{"compound": "Pu2O3", "space_group": "P-3m1", "method": "TM", "largest spin moment on one atom [μB]": 4.942, "experimental value": "ordered moment 0.6 μB (powder, for Pu, neutron diffraction below the Neel temperature of 19 K)"}
{"compound": "RuNiF6", "space_group": "P312", "system": "-3% uniaxial strain along [1-100], other dimensions held", "method": "HSE", "largest spin moment on one atom [μB]": 1.798}
{"compound": "LiMgFeO3", "space_group": "Imm2", "method": "LDA+U", "largest spin moment on one atom [μB]": 4.112}
{"compound": "AuRuF6", "space_group": "R-3", "method": "TM", "largest spin moment on one atom [μB]": 1.841}
{"compound": "C6H18Cr2N12", "space_group": "R-3", "method": "r2SCAN+rVV10", "largest spin moment on one atom [μB]": 2.697}
{"compound": "HfGaCr3Se8", "space_group": "R3m", "system": "spins parallel", "method": "GGA-PBEsol", "largest spin moment on one atom [μB]": 2.857, "density of states within about 0.4 eV of the Fermi level [states/eV per atom]": 0.267, "spin polarisation near the Fermi level [%]": 79.83}
{"compound": "NpCl3", "space_group": "P6_3/m", "method": "r2SCAN+SOC", "largest spin moment on one atom [μB]": 3.835, "largest orbital moment on one atom, in size [μB]": 1.067}
{"compound": "CrBaPO6", "space_group": "P312", "system": "on the lattice of BaMoPO6", "method": "vdW-DF-cx", "largest spin moment on one atom [μB]": 1.057}
{"compound": "NdHI2", "space_group": "R3m", "system": "on the lattice of LaHI2", "method": "rVV10+SOC", "largest spin moment on one atom [μB]": 2.889, "largest orbital moment on one atom, in size [μB]": 0.789}
{"compound": "Mn2Mg5Se3Te4", "space_group": "R3m", "method": "GGA-PBEsol", "largest spin moment on one atom [μB]": 4.253}
{"compound": "FeAsO4", "space_group": "C2", "method": "GGA-PBEsol", "largest spin moment on one atom [μB]": 3.877, "experimental value": "FeAsO4 (P21/c): ordered moment 4.01 μB (for Fe, 4.2 K, time-of-flight neutron powder diffraction)"}
{"compound": "VO", "space_group": "I-4m2", "method": "HISS", "largest spin moment on one atom [μB]": 1.893}
{"compound": "NiCuBaF6", "space_group": "C2", "method": "r²SCAN", "largest spin moment on one atom [μB]": 1.762, "median energy of the optical transitions [eV]": 12.91}
{"compound": "NiMnF6", "space_group": "R-3", "method": "HSE", "largest spin moment on one atom [μB]": 2.701}
{"compound": "rutile VO2", "space_group": "P4_2/mnm", "system": "spins up-down-up-down", "method": "r²SCAN", "remark": "doubtful", "largest spin moment on one atom [μB]": 0.779, "energy relative to the parallel start [meV per V atom]": 138.2}
{"compound": "MoMg2O4", "space_group": "C2/c", "method": "r²SCAN", "largest spin moment on one atom [μB]": 1.627}
{"compound": "Mn2SnSe4", "space_group": "I-42m", "system": "on the lattice of Mn2GeSe4", "method": "LDA", "largest spin moment on one atom [μB]": 4.203}
{"compound": "C14H10Cl4FeO2S7", "space_group": "P-1", "system": "at 4 GPa", "method": "r2SCAN+D3(BJ)+SOC", "largest spin moment on one atom [μB]": 3.859, "largest orbital moment on one atom, in size [μB]": 0.025}
{"compound": "MnAt2", "space_group": "C2/m", "method": "TPSSh", "largest spin moment on one atom [μB]": 4.470}
{"compound": "CuV2O6", "space_group": "P-1", "system": "-1.6% biaxial strain in the (001) plane", "method": "r²SCAN", "largest spin moment on one atom [μB]": 0.662, "energy relative to the unstrained cell [meV/atom]": 1.559, "mean in-plane stress, positive in tension [GPa]": -1.224, "experimental value": "unstrained CuV2O6 (triclinic, P-1): ordered moment 0.7 μB (for Cu, 0 K, powder neutron diffraction with NMR extrapolation)"}
{"compound": "Na2IrF6", "space_group": "P-31m", "method": "r2SCAN+rVV10", "largest spin moment on one atom [μB]": 0.604}
{"compound": "VTiZr2S8", "space_group": "P-3m1", "system": "at 2 GPa", "method": "rev-vdW-DF2", "largest spin moment on one atom [μB]": 1.092}
{"compound": "ilmenite TiNiO3", "method": "r2SCANh", "largest spin moment on one atom [μB]": 1.706, "experimental value": "ordered moment 2.25 μB (powder, for Ni, neutron diffraction)"}
{"compound": "β-O", "method": "HISS", "largest spin moment on one atom [μB]": 0.659}
{"compound": "TiMn2ZnO6", "space_group": "R3", "system": "-1.5% biaxial strain in the (0001) plane", "method": "revPBE0", "largest spin moment on one atom [μB]": 4.307}
{"compound": "Rh2MnSe4", "space_group": "C2/m", "method": "r²SCAN", "largest spin moment on one atom [μB]": 4.279}
{"compound": "CuRuC5N6O", "space_group": "I4mm", "method": "PBEsol+U", "largest spin moment on one atom [μB]": 0.726}
{"compound": "C8H5NiS5", "space_group": "P2_1", "system": "at 3 GPa", "method": "rVV10", "largest spin moment on one atom [μB]": 0.378}
{"compound": "CrMnSe4", "space_group": "C2/m", "method": "HSE", "largest spin moment on one atom [μB]": 3.649}
{"compound": "CrSrO2", "space_group": "P4/mmm", "method": "optPBE-vdW", "largest spin moment on one atom [μB]": 3.051}
{"compound": "EuS2", "space_group": "P2_1/c", "method": "TM", "largest spin moment on one atom [μB]": 6.166}
{"compound": "MnGe3Te4", "space_group": "R-3m", "method": "PBEsol+SOC", "largest spin moment on one atom [μB]": 4.179, "largest orbital moment on one atom, in size [μB]": 0.032}